Simulation summary

According to HSE06, the (11-20) surface of MgCdAsCl [P3m1] (8.8 Å film) (remark: doubtful: the cells may differ in a second way, such as a distortion that only some of them made, so their differences needn't come from the stated change) has a calculated Eg^dir of 1.214 eV. According to HSE06, Ba₂LaNbO₆ [No. 12] has a calculated Eg^dir of 4.554 eV. According to non-SCC DFTB+LJ (tight binding), the (101̄0) surface plane of lonsdaleite (C) (film thickness: 13.1 Å, termination: H) has a calculated Eg^dir of 7.685 eV. As measured, bulk C (diamond, Fd-3m) has a smallest direct gap of 7.3 eV (Γ25'v to Γ15c). According to HSE06@PBE, the (11-20) surface of wurtzite CdTe [P63mc] (9.3 Å film) has a calculated Eg^dir of 2.211 eV. Experiment gives CdTe (wurtzite, P63mc) a band gap of 1.53 eV (nanostructure, micro-photoluminescence). According to PBEsol, Ta₂O₅(010) [No. 65] (13.0 Å slab) has a calculated Eg^dir of 1.955 eV. When bulk Ta2O5 (Amm2) is measured, the band gap is 4.0 eV (powder, diffuse reflectance). At the rev-vdW-DF2 level, a sheet of Sb4SSe3Te2 [Cm] (1 layer) shows a calculated Eg^dir of 1.014 eV. According to GLLB-SC, WSSe [No. 160] has a calculated Eg^dir of 2.130 eV. Experiment gives WSSe (alloy, P63/mmc) an optical gap of 1.77 eV (1 layer, micro-photoluminescence peak). At the PBEsol level, HfZrO₄(100) [No. 4] (15.1 Å slab) shows a calculated Eg^dir of 3.473 eV. At the RPBE level, Pb₃S₂Se(101̄0) [No. 164] (11.0 Å slab) shows a calculated Eg^dir of 0.871 eV. At the rev-vdW-DF2 level, ScAlN₂(110) [No. 123] (4.3 Å slab) shows a calculated Eg^dir of 0.929 eV. At the PBE+D3(BJ) level, K₄NaCl₅(100) [No. 12] (12.8 Å slab) shows a calculated Eg^dir of 3.723 eV. According to HSE03, SnSiO₄ [No. 113] has a calculated Eg^dir of 3.677 eV. At the PBE level, monoclinic In₂Ge₂O₇(110) (10.6 Å slab) shows a calculated Eg^dir of 1.689 eV. In experiments on bulk In2Ge2O7 (C2/m), the band gap is 4.43 eV. According to HSE06@PBE, NbNO(110) [No. 109] (4.2 Å slab) has a calculated Eg^dir of 2.633 eV. Measurements on NbNO (P21/c) find a band gap of 2.1 eV (film). According to PBEsol, Ga₄Al₂Sb₃As₃(010) [No. 8] (18.8 Å slab) has a calculated Eg^dir of 0.244 eV. At the PBE+D3(BJ) level, a sheet of PtSiSe₂TeS [No. 8] (1 monolayer) shows a calculated Eg^dir of 1.075 eV. According to optB86b-vdW, In₃PAsSb(010) [No. 8] (8.9 Å slab) has a calculated Eg^dir of 0.888 eV. According to r2SCAN, SnGe₂C₃(010) [No. 44] (film thickness: 20.0 Å, termination: H) has a calculated Eg^dir of 1.840 eV. According to HSE06@PBE, MgSn₅O₆ [No. 25] has a calculated Eg^dir of 2.162 eV. According to r2SCAN+D4, a sheet of In₂S₃ [No. 166] (1 monolayer) has a calculated Eg^dir of 1.629 eV. Experiment gives bulk In2S3 (β, I41/amd) a smallest direct gap of 2.03 eV (300 K, optical). At the HSE06@PBE level, a sheet of WMo₂S₄Se₂ [No. 8] (2-layer slab) shows a calculated Eg^dir of 2.123 eV. According to HSE06, Pb₂SeTe(112̄0) [No. 166] (8.9 Å slab) has a calculated Eg^dir of 1.460 eV. In the lab, bulk PbSe0.5Te0.5 (alloy, Fm-3m) shows a band gap of 0.3 eV (300 K, optical gap). According to PBE, HfReS₂Te₂(110) [No. 44] (10.5 Å slab) has a calculated Eg^dir of 0.181 eV. According to HSE06@PBE, ZnO(110) [No. 216] (8.1 Å slab) has a calculated Eg^dir of 2.895 eV. Experiment gives bulk ZnO (zinc blende, F-43m) a band gap of 3.27 eV.